F₃NaNb₃O₆ (C2); r2SCAN meta-GGA; cell volume per atom: 14.0 A^3/atom
CaCd₃O₄ (calcium cadmium oxide) (Pm3̄m); r2SCAN+rVV10; cell volume per atom: 13.0 A^3/atom
Zr2Nb (P-3m1); r2SCAN meta-GGA; cell volume per atom: 21.1 A^3/atom
C15 Co₂Y, no spin; r2SCAN meta-GGA; cell volume per atom: 14.6 A^3/atom; vs lab value: Co2Y (Fd-3m): volume 15.65 Å³/atom (diffraction)
La3Al2O7 (I4/mmm); r2SCAN+rVV10; cell volume per atom: 11.9 A^3/atom
ScNb₃O₆ (scandium niobium oxide) (P6₃/mcm); r2SCANh; cell volume per atom: 11.8 A^3/atom
chalcopyrite magnesium silicon phosphide; r2SCAN+rVV10; cell volume per atom: 20.7 A^3/atom; vs lab value: volume 20.65 Å³/atom (diffraction)
tin dioxide (SnO₂) (I4/m); r2SCAN+rVV10; cell volume per atom: 14.9 A^3/atom; vs lab value: SnO2 (P42/mnm): volume 11.92 Å³/atom (diffraction)
Bi₃Ca₅O₂₈Ta₅Ti₃ (P1); r2SCAN meta-GGA; cell volume per atom: 12.8 A^3/atom
intermetallic La₃Cu₃Bi₄ (I4̄3d); HSE06 hybrid DFT; cell volume per atom: 25.6 A^3/atom
In₆GaSnO₁₂ (indium gallium tin oxide) (R3̄); r2SCAN meta-GGA; cell volume per atom: 12.9 A^3/atom
SnBi₂Sb₂ (tin bismuth antimonide) (P3̄m1), no spin; r2SCAN+rVV10; cell volume per atom: 32.1 A^3/atom